Calculations on Al2B3N5 (Imm2, No. 44) with r2SCAN meta-GGA yield a bulk modulus B0 of 293 GPa.
Calculations on MgCdZnS3 (P1, No. 1) with r2SCAN meta-GGA yield a bulk modulus B0 of 65 GPa.
With r²SCAN+D3(BJ), we obtain for TiSnTaS6 (P3m1, No. 156) a bulk modulus B0 of 43 GPa.
With PET-OMat-S+D3(BJ) (machine-learned potential), we obtain for InAl2GaTeSe3 (Cm, No. 8) a bulk modulus B0 of 26 GPa.
With PET-OMAD-S (machine-learned potential), we obtain for chalcopyrite CuGaS2 a bulk modulus B0 of 83 GPa. As measured, it has a bulk modulus of 96 GPa.
With PET-MAD-S 1.6 (machine-learned potential), we obtain for Nb4C3N (P4/mmm) a bulk modulus B0 of 243 GPa.
Calculations on Ti3Te4S2 (P1) with r²SCAN+D3(BJ) yield a bulk modulus B0 of 32 GPa.
With PET-OMAD-S (machine-learned potential), we obtain for ScSn2 (Cmcm) a bulk modulus B0 of 68 GPa.
Calculations on InAl5P4As2 (P3m1, No. 156) with DFT (PBEsol) yield a bulk modulus B0 of 78 GPa.
Calculations on Mg5CdZn4Sn2 (I4/mmm, No. 139) with PET-OMAD-S (machine-learned potential) yield a bulk modulus B0 of 52 GPa.
Calculations on MgZn5Te2Se4 (Cm) with DFT (PBEsol) yield a bulk modulus B0 of 55 GPa.
Calculations on NbTa2Mo (Fm-3m, No. 225) with DFT (PBEsol) yield a bulk modulus B0 of 219 GPa.
With DFT (PBEsol), we obtain for GaAl4P4Sb (R3m) a bulk modulus B0 of 76 GPa.
With DFT (PBEsol), we obtain for Ta2InAl (I-4m2, No. 119) a bulk modulus B0 of 158 GPa.
Calculations on TaPd2Ga (P4/mmm, No. 123) with DFT (PBEsol) yield a bulk modulus B0 of 199 GPa.
With DFT (PBEsol), we obtain for MgPd2Cu (P4/mmm, No. 123) a bulk modulus B0 of 137 GPa.
Calculations on Ba4FeCoO6 (C2/m, No. 12) with CHGNet 0.3.0 (machine-learned potential) yield a bulk modulus B0 of 59 GPa.
With PET-MAD-S 1.6 (machine-learned potential), we obtain for CaHAs (Pnma, No. 62) a bulk modulus B0 of 45 GPa.
Calculations on Mo6GaSb (Pm-3, No. 200) with PET-OMat-S (machine-learned potential) yield a bulk modulus B0 of 223 GPa.
Calculations on CsLiMgTe2 (I-4m2, No. 119) with PET-MAD-S 1.6+D3(BJ) (machine-learned potential) yield a bulk modulus B0 of 21 GPa.
Calculations on KCu4P3 (R-3m) with DFT (PBEsol) yield a bulk modulus B0 of 70 GPa.
With DFT (PBEsol), we obtain for tetragonal LaVO4 (I4_1/amd, No. 141) a bulk modulus B0 of 116 GPa. When LaVO4 (I41/amd) is measured, the bulk modulus is 93 GPa (nanostructure, high-pressure XRD).
Calculations on BeTe (F-43m, No. 216) with DFT (PBEsol) yield a bulk modulus B0 of 60 GPa. When BeTe (F-43m) is measured, the bulk modulus is 66.8 GPa (zinc blende (B3), powder, 300 K).
Calculations on SrCaAl2Si2O8F2 (C2) with DFT (PBEsol) yield a bulk modulus B0 of 132 GPa.
With DFT (PBEsol), we obtain for Zr3CoNi2Ga3 (P-62m) a bulk modulus B0 of 157 GPa.
Calculations on NaK2I3 (P-3m1, No. 164) with DFT (PBEsol) yield a bulk modulus B0 of 14 GPa.
Calculations on Ir2InAl (P4/mmm, No. 123) with HSE06 hybrid DFT yield a bulk modulus B0 of 223 GPa.
With GAM, we obtain for NaIrSe2 (P-3m1, No. 164) a bulk modulus B0 of 52 GPa.
With DFT (PBEsol), we obtain for Pd2AgGa (I4/mmm, No. 139) a bulk modulus B0 of 167 GPa.
Calculations on InAl5P6 (C222, No. 21) with DFT (PBEsol) yield a bulk modulus B0 of 83 GPa.
With PET-OMAD-S+D3(BJ) (machine-learned potential), we obtain for InGa3Sb4Se4 (Cm) a bulk modulus B0 of 28 GPa.
With HISS+SOC, we obtain for Ba2Ag2SeTeCl2 (P4mm, No. 99) a bulk modulus B0 of 37 GPa.